1. Zn3S2Se [I-4m2], neutral O interstitial, 30-atom cell: LDA theoretical widest band gap in the vicinity of the Fermi level 1.434 eV, theoretical occupied-unoccupied gap 1.434 eV
2. Cd3SnSe4 [No. 121], Pb_Sn center, 1 out of 4: DD-r²SCANH theoretical widest band gap in the vicinity of the Fermi level 1.787 eV, theoretical occupied-unoccupied gap 1.787 eV
3. LiNbO3-type MgTiO3 [No. 161], Sn_Mg center, 1 out of 8: HSE06 theoretical widest band gap in the vicinity of the Fermi level 3.107 eV, theoretical occupied-unoccupied gap 1.893 eV; vs expt.: undoped MgTiO3 (geikielite, R-3): band gap = 3.7 eV
4. AgCuF6 [R-3], Au substituting for Cu, 1 in 4: HSE06 theoretical widest band gap in the vicinity of the Fermi level 0.934 eV, theoretical occupied-unoccupied gap 0.000 eV, net spin magnetic moment per cell 2 μ_B, largest atomic spin magnetic moment 1.128 μ_B
5. double perovskite MgLa2GeO6: HSE06 theoretical widest band gap in the vicinity of the Fermi level 6.196 eV, theoretical occupied-unoccupied gap 6.196 eV
6. Na4MgSi2Se6 [C2], neutral Na vacancy (site 3 of 4), 26-atom cell: PBEsol theoretical widest band gap in the vicinity of the Fermi level 2.707 eV, theoretical occupied-unoccupied gap 0.000 eV; vs expt.: undoped Na4MgSi2Se6 (C2): band gap = 2.85 eV (UV-vis-NIR diffuse reflectance)
7. ScVO4 [No. 63]: DSH theoretical widest band gap in the vicinity of the Fermi level 6.171 eV, theoretical occupied-unoccupied gap 6.171 eV; vs expt.: ScVO4 (I41/amd): optical gap = 3.49 eV (77 K, lowest band of the luminescence excitation spectrum)
8. AcZn2PN4 [No. 121], neutral V_P center, supercell of 32 atoms: HSE06 theoretical widest band gap in the vicinity of the Fermi level 0.397 eV, theoretical occupied-unoccupied gap 0.000 eV, net spin magnetic moment per cell 5 μ_B, largest atomic spin magnetic moment 0.685 μ_B
9. benitoite-type BaSi4O9, Ni_Si center (6-fold site), 1 out of 8: HSE06 theoretical widest band gap in the vicinity of the Fermi level 3.211 eV, theoretical occupied-unoccupied gap 3.129 eV
10. RbCrI3 [No. 2], neutral V_Rb center, supercell of 30 atoms: ωB97X (remark: doubtful: the result may have an error that comes from the set-up or the analysis) theoretical widest band gap in the vicinity of the Fermi level 4.703 eV
11. SnGeSi2O8 [No. 81], neutral Sn_Si center, supercell of 24 atoms: HSE06 theoretical widest band gap in the vicinity of the Fermi level 5.200 eV, theoretical occupied-unoccupied gap 5.200 eV
12. KLiMgO2 [No. 12], Be_Li center, 1 out of 6: HSE06 theoretical widest band gap in the vicinity of the Fermi level 4.136 eV, theoretical occupied-unoccupied gap 0.000 eV
13. CdTe, Gd_Cd center, 1 out of 16: DD-RSH-CAM theoretical widest band gap in the vicinity of the Fermi level 1.504 eV, net spin magnetic moment per cell 6 μ_B, largest atomic spin magnetic moment 6.997 μ_B; vs expt.: undoped CdTe (F-43m): band gap = 1.45 eV (298 K)
14. Ga2AlN3 [No. 115], neutral V_Ga center (site 2 of 3), supercell of 48 atoms: PBEsol theoretical widest band gap in the vicinity of the Fermi level 1.490 eV, theoretical occupied-unoccupied gap 0.000 eV; vs expt.: Ga2AlN3 (alloy, P63mc): band gap = 4.09 eV (film, photoluminescence peak)
15. 4H-SnS2: GW (G0W0@r²SCAN) theoretical widest band gap in the vicinity of the Fermi level 2.312 eV, theoretical occupied-unoccupied gap 2.312 eV; vs expt.: band gap = 2.22 eV (4-layer polytype, optical absorption)
16. Rb5Co2O4 [No. 2], Ni_Co center (3-fold site), 1 out of 8: HSE06 (remark: doubtful) theoretical widest band gap in the vicinity of the Fermi level 2.032 eV